First-principles data

Crystal & Symmetry & Case & Functional & Remark & Result & observed \\
\hline
Mn$_{2}$Co$_{3}$In & Cmmm, No. 65 & - & PBEsol & - & bulk modulus 196 GPa & - \\
wurtzite BP & - & - & PBEsol & - & volume 11.5 Å³/atom & BP (F-43m): volume = 11.77 Å³/atom (diffraction) \\
MoPt$_{4}$ & I4/m, No. 87 & - & MEAM (force field) & - & bulk modulus 271 GPa & - \\
SrZn$_{2}$ & P4/nmm, No. 129 & - & SevenNet-0 (machine-learned potential) & - & volume 25.9 Å³/atom & SrZn2 (Imma): volume = 24.28 Å³/atom (diffraction) \\
Cs$_{2}$GeCl$_{5}$I & I4mm, No. 107 & +1.5% biaxial strain in the (110) plane, other dimensions held & HISS & - & calculated band gap 2.64 eV & - \\
LaCuO2 & P63/mmc & - & r2SCAN & - & volume 18.1 Å³/atom & LaCuO2 (R-3m): volume = 18.10 Å³/atom (diffraction) \\
CsKLi$_{2}$Te$_{2}$ & P$\bar{3}$m1, No. 164 & - & r2SCAN & - & formation energy -1.21 eV/atom & - \\
HfS6TiZr & P3m1 & - & r²SCAN+D3(BJ) & doubtful & electron effective mass 1.03 m_e & - \\